Computed values

Task: estimate the r2SCAN0 result for tetragonal YPO₄.
Answer: low-frequency dielectric constant 8.0
As measured, it has a static permittivity of 8.1 (xenotime, natural mineral).

Q: What does r2SCAN+rVV10 give for KGaSb₄ [No. 62]?
A: The κL along the highest-κ direction at 300 K (r2SCAN, BTE) is 3.37 W/mK.

Task: estimate the r2SCAN, from the optical spectrum result for AlZr4N3 [P63/mmc].
Answer: plasma frequency ωp of the free electrons 2.58 eV

Task: estimate the r²SCAN result for Hf₃Co₈Zn [No. 160].
Answer: ρ_calc 11.23 g/cc, energy relative to competing phases 9 meV/atom, cohesive energy (E_coh) 5.10 eV atom⁻¹ and N(EF) 0.97 per eV per atom

Q: What does HSE06 give for double perovskite NaLa₂TaO₆?
A: The calculated lowest direct bandgap is 5.91 eV, the ρ_calc is 6.89 g/cc and the energy relative to competing phases is -2 meV/atom.

Q: What does r²SCAN give for CoNi7 [Fm-3m]?
A: The incompressibility is 217 GPa.

Task: estimate the r²SCAN result for ZrSiO4 [I41/amd].
Answer: ρ_calc 4.63 g/cc, energy relative to competing phases -40 meV/atom and cohesive energy (E_coh) 7.04 eV atom⁻¹
As measured, it has a density of 4.6 g/cm³ (zircon, natural zircon sand grains).

Q: What does r²SCAN give for Ca₅ZnO₆ [No. 12]?
A: The net spin moment is 0.00 μB/atom.

Q: What does r2SCAN+U give for CoSn(BO₃)₂ [No. 148]?
A: The average volume per atom is 9.7 A^3/atom.

Q: What does r2SCAN+rVV10 give for La₃ZnO [No. 74]?
A: The formation energy is -1.38 eV atom⁻¹.

Task: estimate the r2SCAN+rVV10 result for the Lu₃Se₂S₂ (0 0 1) surface [No. 12].
Answer: work function 3.52 eV

Task: estimate the r²SCAN result for gamma TiAl.
Answer: formation energy -0.44 eV atom⁻¹
Experimentally, it has a formation enthalpy of -72.7 kJ/mol, or -0.377 eV per atom.

Task: estimate the r²SCAN result for Li₂HgSiTe₄ [No. 121].
Answer: κL along the highest-κ direction at 300 K (r2SCAN, BTE) 1.71 W/mK

Q: What does r²SCAN give for B-Nb₂O₅ [No. 15] (gap: own, wavelength: 589, thickness: 500)?
A: The calculated energy of the absorption threshold above the fundamental gap is 0.23 eV, the calculated Kane energy EP of the lowest direct interband transition is 0.08 eV, the 589 nm refractive index is 2.41 and the birefringence value (Δn) at λ = 589 nm is 0.219.
Experimentally, Nb2O5 (C2/c) has a refractive index of 2.64 (B, at 632.8 nm).

Task: estimate the Meep, on r2SCAN+D4 with the gap of HSE06 result for As [No. 194].
Answer: WGP extinction ratio at 193 nm 24.9 dB and TM transmittance of the wire-grid polarizer at 193 nm 31 %

Task: estimate the HSE06 result for KTiIO₆ [No. 149].
Answer: low-frequency dielectric constant 9.4